Computed values

formula; symmetry; system; experiment; functional; remark; result
In7AlP3Sb5; P3m1; (0001)-plane biaxial strain: +0.8%; -; HSEsol; -; calculated VBM–CBM gap 0.0 eV
GaInAsSb; C2/m; pressure: 4 GPa; -; PET-OMAD-S (machine-learned potential); -; volume 21 Å^3/atom
GeSi3; P3m1; uniaxial strain ∥ [0001]: -0.8%; Si0.75Ge0.25 (diamond-type random alloy, Fd-3m): highest zone-centre phonon 502 cm⁻¹ (film, 300 K, Raman scattering); DFT (PBE); without LO-TO splitting; highest phonon wavenumber at q = 0 (without LO–TO splitting) 483 cm⁻¹
Ba2BiTaO6; P4/mmm; -; -; RPBE; doubtful: it includes the strain energy of another functional's geometry; heat of formation -2.2 eV atom⁻¹
Ti3VSi4; Pmmm; (010)-plane biaxial strain: -1.5%; -; DFT (PBE); -; "lattice parameter along the a axis 3.481 Å; lattice parameter b 4.331 Å; c-axis lattice parameter 7.446 Å; volumetric mass density 4.540 g/cm³; mean nearest-neighbour distance 2.536 Å; minimum first-shell distance around V 2.517 Å"
MnB2; P6/mmm; -; volume 7.93 Å³/atom (diffraction); r²SCAN+rVV10; -; volume 8 Å^3/atom
CoPtPAs; Pmm2; -; -; MACE-MPA-0 (machine-learned potential); -; lowest ω_opt(Γ) (< 0 if imaginary) -60.55 cm⁻¹
MoSeTe; -; sheet, strained +4.5% along both in-plane axes; -; RPBE; -; WF 4.8 eV
CrNbN2; P4/mmm; uniaxial strain ∥ [001]: +1.6%; -; DFT (PBEsol); -; calculated VBM–CBM gap 0.0 eV
ScAlO3; C2/m; -; -; MACE-MPA-0 (machine-learned potential); without LO-TO splitting; highest phonon wavenumber at q = 0 (without LO–TO splitting) 727 cm⁻¹
MnP-type PdSi; Pnma; -; volume 14.65 Å³/atom (diffraction); DFT (PBE); -; volume 15 Å^3/atom
CdZnBr4; P2/m; -; -; GLLB-SC; -; calculated lowest direct bandgap 4.858 eV
Ge2SbGaTe5; P3m1; (0001)-plane biaxial strain: +3%; -; DFT (LDA); doubtful; near-Fermi-level density of states (DOS, window half-width ≈ 0.2 eV) 0.231 states/eV per atom
SiGe; P6_3/mmc; pressure: 4 GPa; -; DFT (LDA); -; "N(EF) 0.356 states/eV per atom; enthalpy relative to the zinc-blende phase 195.4 meV atom⁻¹"
Hf2ZrTiO8; C222; (001)-plane biaxial strain: +0.5%; -; DFT (PBEsol); without LO-TO splitting; highest phonon wavenumber at q = 0 (without LO–TO splitting) 820 cm⁻¹
Mg3In2N4; C2/c; -; -; revTPSS; -; calculated VBM–CBM gap 0.1 eV